DFT results

formula  space group  case  expt.  theory  remark  formation energy per atom [eV per atom]
Nb2Se3Te  -  sheet  -  PET-OMAD-S (machine-learned potential)  -  -0.75
tetragonal NbO$_{8}$TiZr$_{2}$  I-4, no. 82  -  -  DFT (PBE)  doubtful: it includes the strain energy of another functional's geometry  -3.04
trigonal zirconium diselenide  P-3m1, no. 164  -  -  PBE+D3(BJ)  -  -1.34
hexagonal AgCs$_{3}$O  P6$_{3}$/mmc, no. 194  -  -  DFT-LDA  doubtful: it includes the strain energy of another functional's geometry  -0.70
hexagonal AsCuNa  P6$_{3}$/mmc, no. 194  -  -  DFT (PBE)  -  -0.21
trigonal BaHgP$_{2}$Sr  P3m1, no. 156  -  -  DFT-LDA  doubtful: it includes the strain energy of another functional's geometry  -0.90
orthorhombic CGe$_{15}$  Amm2, no. 38  -  -  DFT (PBE)  -  0.15
monoclinic GeO$_{7}$Sc$_{2}$Si  Cm, no. 8  -  -  MACE-MPA-0+D3(BJ) (machine-learned potential)  -  -3.08
rhombohedral PSiSr  R3, no. 146  -  -  PET-OMAD-S (machine-learned potential)  -  -0.50
cubic platinum silicide  P2$_{1}$3, no. 198  -  PtSi (Pnma): formation enthalpy = -120 kJ/mol (298.15 K)  DFT (PBEsol)  -  -0.54
monoclinic NbO$_{4}$W  Cm, no. 8  -  -  PBE+D3(BJ)  -  -2.09
monoclinic Hg$_{2}$Se$_{3}$Zn  C2, no. 5  -  -  r²SCAN+D3(BJ)  doubtful: it includes the strain energy of another functional's geometry  -0.41
rhombohedral CoMn$_{3}$O$_{7}$  R-3, no. 148  -  -  PBE+U  -  -1.75
monoclinic AuGaS$_{3}$  Cc, no. 9  -  -  PET-MAD-S 1.6 (machine-learned potential)  -  -0.30
MoPtS3Se  Pm  -  -  rVV10  -  -0.43
trigonal Al$_{2}$C$_{4}$Ta$_{3}$W$_{3}$  P-3m1, no. 164  -  -  DFT (PBE)  -  -0.27
tetragonal SbSe$_{5}$Ta  I4mm, no. 107  -  -  MACE-MPA-0 (machine-learned potential)  -  0.01
Fe3CoNi2  P4/mmm  -  -  r2SCAN meta-GGA  doubtful: it includes the strain energy of another functional's geometry  -0.06
orthorhombic NbP$_{2}$Ta  Fmm2, no. 42  -  -  DFT (PBE)  -  -1.00
monoclinic GeO$_{7}$SiY$_{2}$  Cm, no. 8  -  -  DFT (PBE)  -  -2.90
tetragonal Ru$_{2}$TiW  P4/mmm, no. 123  -  -  LAK  doubtful: it includes the strain energy of another functional's geometry  -0.28
rhombohedral LiNaSe$_{6}$Ta$_{2}$  R3, no. 146  -  -  MACE-MPA-0 (machine-learned potential)  -  -0.71
Hf2SnO6  I4/mmm  -  -  DFT (PBEsol)  -  -2.91
orthorhombic Ag$_{2}$Ga$_{2}$SeTe$_{3}$  Fmm2, no. 42  -  -  rev-vdW-DF2  doubtful: it includes the strain energy of another functional's geometry  -0.10
cubic Al$_{4}$MgO$_{8}$Zn  F-43m, no. 216  -  -  DFT (PBE)  -  -2.81
CuCoO2  P4/mmm  -  -  DFT (PBE)  not the ground state; doubtful  -0.49
SnCuO2  P4mm  -  -  SevenNet-0 (machine-learned potential)  doubtful: it includes the strain energy of another functional's geometry  -0.89
tetragonal BiCa$_{4}$Zn  P4mm, no. 99  -  -  PET-MAD-S 1.6 (machine-learned potential)  -  -0.48
hexagonal FMg$_{2}$MoN$_{2}$  P-6m2, no. 187  -  -  DFT (PBEsol)  -  -1.25
hexagonal B$_{2}$Co$_{7}$Y$_{3}$  P6$_{3}$/mmc, no. 194  -  -  DFT (PBE)  -  -0.34
BaSiN2  P-6m2  -  -  optB88-vdW  doubtful: it includes the strain energy of another functional's geometry  0.97
tetragonal H$_{2}$NNa  P4$_{2}$/ncm, no. 138  -  H2NNa (Fddd): formation enthalpy = -123.8 kJ/mol (298.15 K)  MACE-MPA-0+D3(BJ) (machine-learned potential)  doubtful: it relaxed to a cell whose proportions differ from the given one's by over 8%  -0.48